Computed values

Formula  Space group  System  Theory  Remark  Result  measured
samarium disulfide  P2_1/c  -  DFT-PBEsol  -  magnetic moment 1.71 μB per atom  -
Re4Fe2PtPd3  P4mm  -  PET-OMat-S (machine-learned potential)  without LO-TO splitting  highest zone-center phonon 251 cm⁻¹  -
lanthanum scandate  Imma  -  TPSS  -  theoretical band gap 4.12 eV  LaScO3 (Pnma): band gap 6.0 eV (onset of optical conductivity)
Cu6AuSn  P-6m2  -  SevenNet-l3i5 (machine-learned potential)  -  formation energy 0.00 eV per atom  -
MnGaGe  P4/nmm  biaxial ε_∥ = +2%, (001) plane  DFT (r2SCAN)  -  magnetic moment 0.91 μB per atom  unstrained MnGaGe (P4/nmm): net moment 0.553 μB/atom (at 4.2 K, from the saturation magnetisation)
Al5As4Sb  Imm2  +2.4% biaxial strain in the (001) plane  DFT-PBEsol  -  volume 24.6 Å³ per atom  -
AgCu5Sn2  Pmm2  -  hybrid DFT (HSE06)  -  theoretical band gap 0.00 eV  -
cesium lead bromide  I4/mcm  -  DFT (r2SCAN)  -  volume 40.7 Å³ per atom  CsPbBr3 (Pnma): volume 39.83 Å³/atom (diffraction)
W8Co  I4/mmm  -  DFT (r2SCAN)  -  spin polarisation near the Fermi level 16.58 %  -
MgVBr6  R-3  biaxial ε_∥ = +3%, (0001) plane  DFT-PBEsol  -  volume 26.4 Å³ per atom  -
Ru2NiAl  Fm-3m  +1% biaxial strain parallel to (001), zero out-of-plane strain  optPBE-vdW  -  density of states within about 0.2 eV of the Fermi level 1.223 states/eV per atom; mean Fermi velocity 2.559 10⁵ m/s; energy relative to the unstrained cell 3.483 meV/atom; mean in-plane stress, positive in tension 4.369 GPa  -
Sc2InSbO6  R3  in the unit cell of Sc2BiSbO6  B3LYP  -  theoretical band gap 3.13 eV  -
Ba3FeTa2O9  P-3m1  -  CHGNet 0.3.0 (machine-learned potential)  -  bulk modulus 130 GPa  -
FePd3Pt5  Imm2  ferromagnetically ordered  optB86b-vdW  -  density of states within about 0.4 eV of the Fermi level 1.078 states/eV per atom; spin polarisation near the Fermi level -8.52 %; largest spin moment on one atom 3.242 μB  -
Mg4TeSeS10  P-1  -  DFT (r2SCAN)  -  lattice constant a 6.571 Å; lattice constant b 6.825 Å; lattice constant c 8.772 Å; density 3.050 g/cm³; mean distance to the nearest neighbour 2.359 Å; shortest distance from Mg to its first shell of neighbours 2.462 Å  -
ordered AlP0.5Sb0.5  I-42d  -2.4% axial strain in the [100] direction  hybrid DFT (HSE06)  -  volume 24.2 Å³ per atom  -